| formula | space group | experimental value | theory | remark | ΔHf [eV per atom] |
|---|---|---|---|---|---|
| CdZnSn₄O₁₀ | Amm2, no. 38 | - | LAK | doubtful: it includes the strain energy of another functional's geometry | -1.81 |
| CdScS₂Cl | P2/m, no. 10 | - | DFT-LDA | - | -1.23 |
| Ba3Y2S6 | I4/mmm | - | GGA-PBE | - | -2.12 |
| HfWO₅ | I4mm, no. 107 | - | GGA-PBEsol | - | -2.64 |
| GeSb₂Se₂Te₂ | I-4m2, no. 119 | - | revPBE | doubtful: it includes the strain energy of another functional's geometry | 0.02 |
| TiFeRuO₅ | P-1, no. 2 | - | PBE+U | - | -2.08 |
| NbPb₂CGe₂ | P3m1, no. 156 | - | GGA-PBEsol | - | 0.71 |
| Na₂TaNbO₆ | Pm, no. 6 | - | MACE-MPA-0+D3(BJ) (machine-learned potential) | doubtful | -2.72 |
| PtPd2NiSi4 | Pm | - | r²SCAN | - | -0.53 |
| Ti₃V₂CN₄ | R3m, no. 160 | - | PET-MAD-S 1.6 (machine-learned potential) | - | -1.53 |
| L12 Pt₃Sn | - | formation enthalpy = -200 kJ/mol (give or take 0.022, at 298 K, by direct calorimetry) | GGA-PBEsol | - | -0.40 |
| Cd3SSe2 | P3m1 | - | GGA-PBEsol | - | -0.58 |